Formula  Symmetry  Case  Method  Remark  Result  measured
ε-InSe  P-6m2  sheet, 2 layers  HSEsol  -  calculated minimum direct band gap 1.788 eV  InSe (P-6m2): optical gap 1.9 eV (film, 2 layers, 300 K, photoluminescence)
B2 Ga1 In1 P2 Sb2  P3m1  substitutional silicon impurity at the indium site (SiIn) (site 2 of 2), 25% Si  LDA  -  a-axis length 3.774 Å; c lattice constant 25.21 Å; avg. dopant–NN distance (3 neighbors) 2.282 Å; atomic volume change ΔΩ/Ω<sub>0</sub> -1.745 %  -
oP10-FeB<sub>4</sub>(010) slab  -  7.9 Å film  r²SCAN  doubtful: it includes the strain energy of another functional's geometry  γ<sub>surf</sub> 3.71 J/m^2  -
fcc CrH<sub>2</sub>  -  -  PBE  not the ground state  a-axis length 4.111 Å  -
CuPt-ordered InGaAs<sub>2</sub>(11-20) slab  R3m  4.2 Å film  HSEsol  -  calculated band gap E<sub>g</sub> 2.19 eV  Ga0.5In0.5As (alloy): band gap 0.8 eV (polycrystal, 100 K, direct, n = 5e16 to 2.5e18 cm-3, photoconductivity)
Ga1 In1 N1 Sb1(11-20) slab  P3m1  3.9 Å film  RPBE+D3  doubtful: it includes the strain energy of another functional's geometry  γ<sub>surf</sub> 0.29 J/m^2  -
Mo1 S2 Se2 W1  P3m1  substitutional niobium impurity at the tungsten site (NbW) (site 2 of 2), 1 in 8  PBE+D3(BJ)  -  calculated largest spacing between adjacent energy levels near the Fermi level 0.247 eV; calculated highest occupied to lowest unoccupied eigenvalue gap 0.000 eV  Mo1 S2 Se2 W1 (alloy, P63/mmc): optical gap 1.74 eV (nanostructure, UV-Vis absorbance)
ZnSnAl4O8  C2/m  N substituting for O (next to 3 Al), 6.25% N  PBEsol  -  a-axis length 10.11 Å; unit-cell parameter b 5.971 Å; c lattice constant 5.817 Å; avg. dopant–NN distance (3 neighbors) 1.923 Å; atomic volume change ΔΩ/Ω<sub>0</sub> -1.169 %  -
Al1 B1 N2(11-20) slab  R3m  11.4 Å film  PBEsol  doubtful: the cells may differ in a second way, such as a distortion that only some of them made, so their differences needn't come from the stated change  valence band maximum below the vacuum level 5.20 eV  -
CdHgS2  P-4m2  -  LDA  doubtful: it includes the strain energy of another functional's geometry  alloy formation enthalpy from the F-43m parent compounds HgS and CdS 3.948 meV atom⁻¹  -
Cu1 O2 Zn1  P3m1  substitutional fluorine impurity at the oxygen site (FO) (next to 3 Cu and 1 Zn), 1 in 18  PBEsol  -  a-axis length 3.200 Å; c lattice constant 5.265 Å; avg. dopant–NN distance (4 neighbors) 2.212 Å; atomic volume change ΔΩ/Ω<sub>0</sub> 1.311 %  -
Ge1 I2 Y2  R-3m  2D sheet, 1 layer  PBE+D3(BJ)  -  valence band maximum below the vacuum level 4.50 eV  -